DFT results

Compound, Symmetry, System, Method, Remark, Result, experiment
monoclinic ordered AlP0.8Sb0.2, "Cm, No. 8", "neutral P vacancy (site 3 of 4), 30-atom cell, chemical potentials of the pure elements", DFT-LDA, doubtful: it includes the strain energy of another functional's geometry, energy of formation 4.42 eV, -
Co3Ga, Fm-3m, "Ni substituting for Co (next to 8 Co), 1 in 24", PET-OMat-S (machine-learned potential), -, energy of substitution -0.07 eV, -
monoclinic Ga2AlAsTe3, "Cm, No. 8", -, vdW-DF-cx, doubtful: it includes the strain energy of another functional's geometry, enthalpy of formation -0.32 eV/atom, -
hexagonal TiVMo2N4, "P-6m2, No. 187", "(11-20) facet, 7.0 Å thick", GGA-PBEsol, -, surface energy γ 2.99 J/m², -
MgPd2Ag6, C2/m, "(001) surface, 18.0 Å film", EAM (force field), -, surface energy γ 1.27 J/m², -
rhombohedral MgYSc4Se8, "R3m, No. 160", -, GGA-PBEsol, -, DOS near E_F (about ±0.4 eV) 0.485 states/eV per atom, -
tetragonal Y4ZnAl3, "P4/mmm, No. 123", -, r²SCAN, -, DOS near E_F (about ±0.2 eV) 0.423 states/eV per atom, -
tetragonal Fe2Al3, "I4/mmm, No. 139", -, PBEsol+DMFT, -, computed band gap 0.00 eV, -
Zr3AlC2 MAX phase, -, "O-on-C substitution, with 6.25% oxygen", BLYP, -, DOS near E_F (about ±0.4 eV) 0.315 states/eV per atom, -
monoclinic sodium permanganate (NaMnO4), "P2_1/c, No. 14", "neutral O vacancy (site 4 of 4), 24-atom cell, chemical potentials of the pure elements", GGA-PBEsol, -, energy of formation 1.64 eV, -
Mo3S2Se3Te, Cm, "sheet, 1 layer", HSE06+D3(BJ), -, m_e* 0.47 mₑ, -
rhombohedral HgZn2S2Se, "R3m, No. 160", "(11-20) facet, 5.9 Å thick", GGA-PBEsol, -, E_vac − E_CBM 4.09 eV, -
orthorhombic AgBiSF2, "Cmcm, No. 63", "(100) facet, 7.6 Å thick", HSE, -, avg. NN distance r_NN 2.267 Å; slab thickness between the outermost nuclei 6.762 Å; smallest interatomic separation 2.167 Å, -
monoclinic TiSn3S4Se4, "Pm, No. 6", "Sb-on-Sn substitution (site 3 of 3), 1 out of 6", HSE06+D3(BJ), -, computed HOMO-LUMO energy gap ΔE_HL 0.000 eV, -
IrO2, Pa-3, "Pd substituting for Ir, 1 in 16", GGA-PBEsol, -, energy of substitution 0.96 eV, -
Cu2HgSiSeTe3, Cm, "(010) surface, 12.8 Å film", r2SCAN+SOC, "doubtful: the cells may differ in a second way, such as a distortion that only some of them made, so their differences needn't come from the stated change", valence band maximum below the vacuum level 5.23 eV, -
cubic AuIn2, "Fm-3m, No. 225", "(311) facet, 5.9 Å thick", r²SCAN, -, work function φ 4.22 eV, -
Ca2BiAs, P4/mmm, -, r²SCAN, -, lattice parameter a 3.586 Å; lattice parameter c 8.425 Å, -
Hf2NbCr2C5, R3m, "neutral Nb-on-Hf antisite (site 1 of 2), 40-atom cell", PBEsol+DMFT, -, largest long-lived d-shell local moment in the paramagnetic state 0.993 μ_B; instantaneous d-shell moment (maximum over sites) 2.100 μ_B, -
orthorhombic Ag2SnS2Te, "Cmc2_1, No. 36", -, GGA-PBEsol, -, compression modulus 53 GPa, -
monoclinic PtAu3, "C2/m, No. 12", "neutral H interstitial, 32-atom simulation cell, Pt-rich chemical potentials", r²SCAN, -, energy of formation 0.53 eV, -
orthorhombic Cu2GaAlO4, "Imm2, No. 44", "Hg-on-Cu substitution (site 2 of 3), 1 out of 8", DD-r2SCANH, -, computed HOMO-LUMO energy gap ΔE_HL 1.283 eV; net spin magnetisation per cell 1 μ_B; highest spin magnetic moment among all atomic sites 0.186 μ_B, -
Heusler TiCo2Al, -, -, DFT-LDA, -, DOS near E_F (about ±0.4 eV) 0.740 states/eV per atom; spin polarization around the Fermi energy 15.23 %; highest spin magnetic moment among all atomic sites 0.353 μ_B, ordered moment = 0.35 μB (for Co)
tetragonal Ca2Cu4PtGe3, "P-4m2, No. 115", "neutral antisite Pt on the Ge sublattice (4-fold site), supercell size: 30 atoms", HSE, -, DOS near E_F (about ±0.4 eV) 0.321 states/eV per atom, -